Simulation summary

Compound, Space group, System, Functional, Remark, Result, experiment
HfBaSe₃, Amm2, -, PBEsol, doubtful: the gap is so narrow that the bands may be inverted, electron effective mass 0.19 m_e, -
Mo₁₃Cu₃, Amm2, -, rev-vdW-DF2, -, density of states within about 0.4 eV of the Fermi level 0.827 states/eV per atom, -
C4H4Cl2, P-1, -, vdW-DF-cx, -, theoretical band gap 2.7 eV, -
Ru₄VGe₃, I4/mmm, -, PBEsol, -, volume 13 Å³/atom, -
N₂O, Pnma, at 2 GPa, GLLB-SC, -, hole mass (harmonic mean over directions) 4.580 m_e, -
ZnNi₂Co, P4/mmm, -, PBEsol, -, lattice constant a 2.519 Å; lattice constant c 6.894 Å; density 9.171 g/cm³; mean distance to the nearest neighbour 2.452 Å, -
CoRuLaSi₂, I-4m2, -, PET-OMat-S (machine-learned potential), -, formation energy -0.8 eV/atom, -
Bi₂Sr₃Se₄Te₂, R-3m, -, SevenNet-l3i5+D3(BJ) (machine-learned potential), -, volume 31 Å³/atom, -
CrBaS₂, P4/nmm, +3% biaxial strain in the (001) plane, r2SCAN, -, density of states within about 0.2 eV of the Fermi level 0.168 states/eV per atom; spin polarisation near the Fermi level 100 %; largest spin moment on one atom 3.336 μB, -
C10H18Br2N4S2Sn, P-1, -, GAM, doubtful, hole mass (harmonic mean over directions) 4.810 m_e, -
CsRbH2, P4/mmm, +1.2% biaxial strain in the (110) plane, PBEsol, -, lattice constant a 3.642 Å; lattice constant c 7.361 Å; density 3.749 g/cm³; mean distance to the nearest neighbour 3.127 Å; shortest distance from Cs to its first shell of neighbours 3.185 Å; longest distance from Cs to its first shell of neighbours 3.223 Å, -
Pt₂TaS₄Te₂, C2/m, "+4.5% biaxial strain in the (001) plane, other dimensions held", PBEsol, -, "density of states within about 0.2 eV of the Fermi level 0.542 states/eV per atom; energy relative to the unstrained cell 38.83 meV/atom; mean in-plane stress, positive in tension 5.924 GPa", -
Au2SiSe2S, Cmc21, -, HSE06, doubtful: it relaxed to a cell whose proportions differ from the given one's by over 8%, volume 29 Å³/atom, -
Ni₄Pt₃, Immm, spins ferromagnetic, PBEsol, -, magnetic moment 0.5 μB/atom, -
Rh₇Au, Fm-3m, -, HSE12, -, Poisson's ratio (Hill average) 0.306; longitudinal speed of sound in a polycrystal 5.607 km/s; transverse speed of sound in a polycrystal 2.965 km/s; elastic Debye temperature 410.2 K, -
Ni₆Rh₃V₂Ta, C2/m, +1.5% biaxial strain in the (100) plane, HISS, -, density of states within about 0.4 eV of the Fermi level 0.394 states/eV per atom, -
NiPtBa₂S₆, Fm-3m, at 3 GPa, PBEsol, -, volume 20 Å³/atom, -
CuRb₄CsSb₂, R-3m, -, HSE06, -, volume 41 Å³/atom, -
C₁₈H₈N₄Te₂, C2/m, -, r2SCAN+D3(BJ), -, volume 11 Å³/atom, -
Ga₂Ag₂Y, I4/mmm, -, SCAN+rVV10, -, volume 19 Å³/atom, -
InGd₃Mg₂, Cmmm, -, PBEsol, -, density of states within about 0.2 eV of the Fermi level 0.976 states/eV per atom; spin polarisation near the Fermi level -24.97 %; largest spin moment on one atom 6.930 μB, -
ZnIr₄Sc₃, R-3m, -, PET-OMat-S (machine-learned potential), -, shear modulus (Hill average) 63.75 GPa; Young's modulus (Hill average) 169.4 GPa; elastic constant C11 262.1 GPa; elastic constant C12 122.5 GPa; elastic constant C13 110.0 GPa; elastic constant C33 273.3 GPa, -
PbZn₃CdO₆, R3m, -, PBEsol, -, volume 13 Å³/atom, -
ordered Cd₀.₇₅Mg₀.₂₅Se₀.₆₂₅Te₀.₃₇₅, P3m1, -, r2SCAN, -, volume 31 Å³/atom, -
VIn₃O₇, R3m, -, GLLB-SC, -, theoretical smallest direct gap 5.322 eV, -
CV₂, P-3m1, -, LAK, -, density of states within about 0.2 eV of the Fermi level 0.403 states/eV per atom; mean Fermi velocity 2.529 10⁵ m/s, -
Al₇P₂As₃Bi₂, R3m, -, r2SCAN, -, formation energy -0.4 eV/atom, -
HfOSe, P4/nmm, -0.75% biaxial strain in the (110) plane, MACE-MPA-0 (machine-learned potential), -, "energy relative to the unstrained cell 1.733 meV/atom; mean in-plane stress, positive in tension -2.592 GPa", -
K2NiF4-type RuSr₂O₄, -, at 5 GPa, PBEsol, -, volume 13 Å³/atom, RuSr2O4 (I4/mmm) at ambient pressure: volume 13.75 Å³/atom (diffraction)
PtSrP₆, C2/m, -, PBEsol, doubtful: the gap is so narrow that the bands may be crossed or inverted, theoretical smallest direct gap 0.715 eV, -
PtLaAs, I4₁md, -, r2SCAN+rVV10, -, volume 22 Å³/atom, -
Ru₆Co, R-3m, -, PBEsol, -, density 12.13 g/cm³; mean distance to the nearest neighbour 2.611 Å; lattice constant a 2.649 Å; lattice constant c 44.95 Å; mean distance from the Ru site to its 12 nearest neighbours 2.646 Å, -